| crystal | space group | system | functional | remark | net magnetic moment μ [μB/atom] | expt. |
|---|---|---|---|---|---|---|
| CoFeSi | Pnma, no. 62 | - | PBEsol | doubtful: the run may have ended in a false, metastable or unconverged electronic or spin state | 0.58 | - |
| MnTe2 | C2/m | - | LDA | - | 1.01 | - |
| HfZrVS6 | R3 | on the lattice of HfZrVSe6 | HSE06+D3(BJ) | - | 0.11 | - |
| V$_2$MgS$_4$ | Fd$\bar{3}$m, no. 227 | - | r²SCAN | - | 0.57 | - |
| YCrO3 | Pnma | - | LDA+U | not the ground state | 0.60 | - |
| AlPtCr | P6$_3$/mmc, no. 194 | - | AM05+SOC | not the ground state | 1.08 | - |
| natrochalcite-type RbH$_3$Cu$_2$S$_2$O$_{10}$ | - | - | PBEsol | not the ground state | 0.11 | - |
| MoFeSr$_2$O$_6$ | I4/m, no. 87 | - | WC | - | 0.40 | saturation moment per atom 0.38 μB (B-site ordered tetragonal double perovskite, ceramic, 5 K, SQUID magnetometry) |
| MnTiHfSr$_3$O$_9$ | P3m1, no. 156 | fixed Ba$_3$HfTiMnO$_9$ cell | HSE06 | - | 0.20 | - |
| NiNa$_2$Cl$_5$ | I4mm, no. 107 | - | PBEsol | doubtful: it relaxed to a cell whose proportions differ from the given one's by over 8% | 0.12 | - |
| Ti$_3$Si | Fm$\bar{3}$m, no. 225 | - | LDA | doubtful: the smearing may have much effect on the result | 0.17 | - |
| Fe$_5$Ge$_3$ | I4/mcm, no. 140 | - | r²SCAN | - | 1.52 | Fe5Ge3 (B8_2, P63/mmc): saturation moment per atom 1 μB (0 K) |
| Mn$_2$BaGe$_2$ | I4/mmm, no. 139 | - | r²SCAN | - | 1.16 | - |
| Zr2TaMn3 | P4/mmm | +1.6% uniaxial strain along [001] | LDA | - | 0.00 | - |
| CoCuCl$_3$ | Cmc2$_1$, no. 36 | - | rev-vdW-DF2 | - | 0.60 | - |
| Fe$_3$Ge | Fm$\bar{3}$m, no. 225 | - | LDA | - | 1.21 | saturation moment per atom 1.323 μB (saturation magnetisation) |
| CrAu4Mg3 | I4/mmm | - | PBEsol | not the ground state | 0.49 | - |
| RuSrBa$_2$Se$_6$ | I4/m, no. 87 | - | HSE06 | - | 0.00 | - |
| VSTe | I2$_1$2$_1$2$_1$, no. 24 | - | revTPSS | - | 0.33 | - |
| Ga$_2$CoMgCa | P4/mmm, no. 123 | - | PBEsol | - | 0.04 | - |
| MnFe$_2$ | C2/m, no. 12 | - | HSE06 | - | 0.00 | - |
| WOs2Ni | P4/mmm | on the lattice of WFe2Ni | PBEsol+SOC | - | 0.00 | - |
| CoUP$_2$ | P4/nmm, no. 129 | +1% uniaxial deformation along [001] | HSE06 | - | 0.74 | - |
| Co$_3$TiB$_2$ | P6/mmm, no. 191 | - | HSE12s | doubtful: the cell isn't fully relaxed | 0.82 | - |